{"formula": "ordered Ga₀.₅Al₀.₅Sb", "sg": "No. 46", "xc": "DFT-PBEsol", "average electron effective mass [m₀]": 0.04}
{"formula": "MgNb2O5", "sg": "Cmcm", "case": "on the lattice of MgTi2O5", "xc": "DFT-PBEsol", "calculated band gap Eg [eV]": 0.00}
{"formula": "ZrNb₇", "sg": "No. 10", "xc": "DFT-PBEsol", "shortest bond length from Nb to its first coordination sphere [Å]": 2.768, "largest Nb–ligand distance in the first coordination shell [Å]": 3.358}
{"formula": "CaMg₂As₂", "sg": "No. 164", "case": "+1.6% biaxial strain in the (0001) plane", "xc": "WC", "calculated smallest valence-to-conduction band gap at the same k-point [eV]": 1.351}
{"formula": "inverse perovskite Ba3PbO", "sg": "Pm-3m", "xc": "DFT-PBEsol", "E_form [eV/atom]": -1.44}
{"formula": "KLuF₄", "sg": "No. 166", "xc": "DFT-PBEsol", "remark": "doubtful", "mean distance to the closest neighbouring atom [Å]": 2.235, "unit cell dimension a [Å]": 3.865}
{"formula": "ordered Ta₀.₅Nb₀.₅Mn₂", "sg": "No. 216", "xc": "DFT-PBEsol", "remark": "doubtful", "magnetization M [Bohr magnetons per atom]": 0.27}
{"formula": "SnGeSi2O8", "sg": "Cmm2", "xc": "RPBE+D3", "average electron effective mass [m₀]": 0.31}
{"formula": "NaTlSb₂Se₄", "sg": "No. 12", "case": "+1% uniaxial strain along [001]", "xc": "SevenNet-0 (machine-learned potential)", "mean atomic volume [Å3/atom]": 28.4}
{"formula": "In₂GaAlS₆", "sg": "No. 8", "xc": "DFT (LDA)", "E_form [eV/atom]": -0.79}
{"formula": "ordered WS₀.₅Se₁.₅", "sg": "No. 156", "case": "+0.75% biaxial strain in the (0001) plane", "xc": "DFT (LDA)", "E_strained − E_unstrained [meV/atom]": 1.775, "mean biaxial stress (tension positive) [GPa]": 1.978}
{"formula": "In4AlSb5", "sg": "R3m", "xc": "DFT-PBEsol", "mean atomic volume [Å3/atom]": 33.5}
{"formula": "hcp Ta", "sg": "No. 194", "xc": "DFT-PBEsol", "mean atomic volume [Å3/atom]": 18.1, "experimental value": "Ta (P-421m): volume 18.41 Å³/atom (diffraction)"}
{"formula": "MgZnSc₄O₈", "sg": "No. 216", "xc": "DFT-PBE", "bulk modulus B0 [GPa]": 146}
{"formula": "ordered PtS₁.₅Se₀.₅", "case": "isolated sheet", "xc": "DFT-PBEsol", "calculated smallest valence-to-conduction band gap at the same k-point [eV]": 1.731}
{"formula": "Cu₂InGaO₄", "sg": "No. 164", "case": "+1.5% uniaxial strain along [0001], other dimensions held", "xc": "HSE06+D3(BJ)", "calculated band gap Eg [eV]": 1.75}
{"formula": "Al₃P₂As", "sg": "No. 156", "xc": "GFN1-xTB (tight binding)", "remark": "without LO-TO splitting", "highest-frequency Γ mode without LO–TO splitting [cm-1]": 414}
{"formula": "Ti4ZnGeC2", "sg": "P-6m2", "xc": "DFT-PBE", "density of states N(E) averaged over approximately EF ± 0.2 eV [states/eV per atom]": 0.493}
{"formula": "SnGe", "sg": "I-4m2", "case": "at 2 GPa", "xc": "PET-OMAD-S (machine-learned potential)", "mean atomic volume [Å3/atom]": 21.9}
{"formula": "FeIr₃Ni₃Ge", "sg": "No. 99", "xc": "DFT (r2SCAN)", "remark": "not the ground state", "density of states N(E) averaged over approximately EF ± 0.2 eV [states/eV per atom]": 0.762, "spin polarization ratio near the Fermi energy [%]": 3.19, "maximum site-projected spin moment [μ_B]": 3.175}
{"formula": "orthorhombic NaOH", "case": "+4.5% biaxial strain in the (001) plane", "xc": "PET-OMat-S (machine-learned potential)", "mean atomic volume [Å3/atom]": 12.2, "experimental value": "unstrained NaOH (P21/m): volume 10.98 Å³/atom (diffraction)"}
{"formula": "ScTaO₄", "sg": "No. 36", "xc": "MACE-MPA-0 (machine-learned potential)", "E_form [eV/atom]": -3.25}
{"formula": "CoPtB", "sg": "No. 46", "xc": "PET-OMat-S (machine-learned potential)", "lowest zone-centre optic mode frequency (negative when imaginary) [cm-1]": 28.84}
{"formula": "Mo4HgPb", "sg": "C2/m", "case": "at 12 GPa", "xc": "vdW-DF-C09", "density of states at the Fermi level [states/eV per atom]": 0.678}